Computed values

Q: What does PET-OMat-S (machine-learned potential) give for Rh<sub>3</sub>Hf (Pm-3m) (under 5 GPa pressure)?
A: The volume is 14.9 Å³ per atom.
In experiments on Rh3Hf (Pm-3m) at ambient pressure, the volume is 14.96 Å³/atom (diffraction).

Task: estimate the AM05 result for wurtzite CuI (under uniaxial strain of +2% in the [0001] direction).
Answer: volume 26.7 Å³ per atom
Experimentally, unstrained CuI (P63mc) has a volume of 28.51 Å³/atom (diffraction).

Task: estimate the PET-OMAD-S (machine-learned potential) result for GaInN<sub>2</sub> (P3m1) ((0001) in-plane biaxial strain of +1.5%).
Answer: volume 13.7 Å³ per atom

Task: estimate the DFT-PBEsol result for CoNi2RhAl4 (Fmm2).
Answer: volume 12.0 Å³ per atom

Task: estimate the PET-OMat-S (machine-learned potential) result for orthorhombic PtSi (Pnma) ((001) in-plane biaxial strain of -3%).
Answer: volume 14.9 Å³ per atom
In experiments on unstrained PtSi (Pnma), the volume is 14.95 Å³/atom (diffraction).

Q: What does DFT-PBEsol give for Ti<sub>2</sub>SrBaO<sub>6</sub> (P4/mmm) ((001) in-plane biaxial strain of +3%)?
A: The volume is 12.8 Å³ per atom.

Q: What does PET-OMat-S (machine-learned potential) give for ZrVSi2 (Pmn21)?
A: The volume is 15.5 Å³ per atom.

Q: What does DFT (LDA) give for GeO<sub>2</sub> (C2)?
A: The volume is 18.3 Å³ per atom.
Experiment gives GeO2 (P42/mnm) a volume of 9.22 Å³/atom (diffraction).

Q: What does PBE+D3(BJ) give for SnHfP<sub>2</sub>I<sub>2</sub> (Pm) ((100) in-plane biaxial strain of -1%)?
A: The volume is 27.3 Å³ per atom.

Task: estimate the DFT-r2SCAN result for NiCo<sub>3</sub>RuSi<sub>10</sub> (Imm2) ((001) in-plane biaxial strain of +2%).
Answer: volume 13.3 Å³ per atom

Task: estimate the DFT-PBE result for HfZrTi2O8 (Pm) (+2% biaxial strain in the (001) plane).
Answer: volume 12.0 Å³ per atom

Q: What does PET-OMat-S (machine-learned potential) give for SnLi<sub>2</sub>N<sub>2</sub> (P-3m1) (under uniaxial strain of +0.5% in the [0001] direction)?
A: The volume is 10.4 Å³ per atom.

Task: estimate the DFT (LDA) result for Ru (under 10 GPa pressure).
Answer: volume 12.8 Å³ per atom
Experimentally, Ru (P63/mmc) at ambient pressure has a volume of 13.57 Å³/atom (diffraction).

Task: estimate the SevenNet-0+D3(BJ) (machine-learned potential) result for TiZrBa<sub>2</sub>O<sub>6</sub> (Fm-3m) (under uniaxial strain of -2.4% in the [001] direction).
Answer: volume 13.8 Å³ per atom

Q: What does DFT-r2SCAN give for GaLaSb<sub>2</sub> (C222<sub>1</sub>)?
A: The volume is 27.9 Å³ per atom.

Task: estimate the AM05 result for ZnHg<sub>2</sub>Te<sub>3</sub> (P3m1).
Answer: volume 33.8 Å³ per atom

Task: estimate the DFT-PBE result for BiPb (C2/m) (under uniaxial strain of -1% in the [100] direction).
Answer: volume 35.0 Å³ per atom

Task: estimate the PET-OMAD-S (machine-learned potential) result for NbPb<sub>2</sub>ScO<sub>6</sub> (Amm2).
Answer: volume 13.7 Å³ per atom

Q: What does DFT-PBEsol give for wurtzite CdTe (under uniaxial strain of +1% in the [1-100] direction)?
A: The volume is 34.0 Å³ per atom.
As measured, unstrained CdTe (F-43m) has a volume of 34.01 Å³/atom (diffraction).

Q: What does DFT-PBEsol give for TiZrO<sub>4</sub> (Cmmm)?
A: The volume is 11.5 Å³ per atom.

Task: estimate the DFT-PBE result for In<sub>3</sub>PAsSb (P3m1).
Answer: volume 30.5 Å³ per atom

Task: estimate the PBE+D3(BJ) result for BeSO<sub>4</sub> (I-4) (under uniaxial strain of -3% in the [110] direction).
Answer: volume 11.4 Å³ per atom
As measured, unstrained BeSO4 (I-4) has a volume of 11.59 Å³/atom (diffraction).

Q: What does DFT-PBEsol give for Al2PAs (R3m) (+3% biaxial strain in the (0001) plane)?
A: The volume is 22.6 Å³ per atom.

Q: What does PET-OMat-S (machine-learned potential) give for NbZr<sub>2</sub>N<sub>3</sub> (P-3m1)?
A: The volume is 11.7 Å³ per atom.

Task: estimate the DFT-PBE result for MoTaN<sub>2</sub> (P6<sub>3</sub>/mmc) ((10-10) in-plane biaxial strain of -1.5%).
Answer: volume 10.3 Å³ per atom

Task: estimate the rigid-ion Morse (force field) result for hexagonal Gd<sub>2</sub>O<sub>3</sub> (P-3m1).
Answer: volume 14.9 Å³ per atom
In the lab, Gd2O3 (Ia-3) shows a volume of 15.70 Å³/atom (diffraction).

Q: What does rev-vdW-DF2 give for BN (Fmm2) (at 4 GPa)?
A: The volume is 8.3 Å³ per atom.
In experiments on BN (F-43m) at ambient pressure, the volume is 5.91 Å³/atom (diffraction).

Task: estimate the PET-OMAD-S (machine-learned potential) result for PtPdGe (Pm) ((010) in-plane biaxial strain of +0.8%).
Answer: volume 14.9 Å³ per atom

Q: What does PET-MAD-S 1.6+D3(BJ) (machine-learned potential) give for Sn<sub>2</sub>TlCuAs<sub>4</sub> (I-4) (under 3 GPa pressure)?
A: The volume is 25.2 Å³ per atom.

Q: What does DFT-PBEsol give for InPS<sub>4</sub> (I-4) ((100) in-plane biaxial strain of -1.5%)?
A: The volume is 23.4 Å³ per atom.
Experimentally, unstrained InPS4 (I-4) has a volume of 23.87 Å³/atom (diffraction).

Q: What does DFT-PBE give for BiLuNaI (P4/mmm)?
A: The volume is 31.4 Å³ per atom.

Task: estimate the GFN1-xTB (tight binding) result for beta-tin Ge.
Answer: volume 19.2 Å³ per atom
In experiments on Ge (Fd-3m), the volume is 22.64 Å³/atom (298 K, diffraction).